Computed values

compound, symmetry, case, method, remark, result, measured
AlGaNAs, Pmm2, -, PBEsol, -, volume 16.0 A^3/atom, -
L11 PdPt (112̄0), R3̄m, thickness t = 7.0 Å, EAM (force field), -, E_surf 2.21 J/m², -
Ti₂N₂ClBr, -, "neutral bromine-on-chlorine antisite in a sheet, 24-atom simulation cell", r2SCAN, -, calculated largest gap near E_F 0.907 eV; calculated HOMO-LUMO gap 0.907 eV, -
Janus SnSSe, P3m1, "two-dimensional structure, 2 layers thick", PBEsol+D3(BJ), doubtful, E_vac − E_CBM 5.27 eV, -
monoclinic Ag₅ZnSb₂, Cm, pair in the middle configuration, PBEsol, doubtful, E_int of the pair (< 0 for attraction) -0.029 eV, -
rhombohedral Bi₃V₆Sb, R3m, -, r2SCAN, -, formation energy 0.05 eV/atom, -
monoclinic NiCoGeSi (100), P2₁, thickness t = 13.5 Å, r2SCAN, doubtful: it includes the strain energy of another functional's geometry, E_surf 0.95 J/m², -
CaMgF4, Cmmm, "(010) surface, 14.3 Å film", LAK, -, E_vac − E_CBM 2.55 eV, -
orthorhombic ordered In₀.₆Al₀.₄As, Imm2, -, PBEsol, -, calculated bandgap energy 0.33 eV, -
GeSiN2O, P21, "(001) surface, 19.3 Å film", revPBE, -, E_vac − E_CBM 3.32 eV, -
alpha-GeSe, Pnma, "sheet, 4 layers", rev-vdW-DF2, -, ionisation energy 4.73 eV, "GeSe (orthorhombic layered, Pnma): ionisation energy 5.48 eV (XPS)"
tetragonal NiCoBa₂O₅, P4/mmm, -, WC, -, calculated bandgap energy 0.00 eV, -
orthorhombic WVN₂ (100), Imm2, thickness t = 7.0 Å, r2SCAN, -, ⟨d_NN⟩ 2.042 angstrom; height difference between the highest and lowest nuclei in the film 5.431 angstrom; shortest interatomic contact 1.963 angstrom, -
B1 zirconium monocarbide (001), -, thickness t = 14.1 Å, r2SCAN, -, D(E) averaged from about 0.2 eV below to about 0.2 eV above E_F 0.119 states/eV per atom, -
tetragonal Si₄C (100), I4̄m2, thickness t = 3.5 Å, PBEsol, -, "calculated direct gap E_g,dir 0.441 eV", -
cubic AlFe₄GeO₈, F4̄3m, -, r2SCAN, -, D(E) averaged from about 0.4 eV below to about 0.4 eV above E_F 0.395 states/eV per atom; DOS spin polarization near E_F -99.99 %; largest local magnetic moment (spin contribution) 3.785 Bohr magnetons, -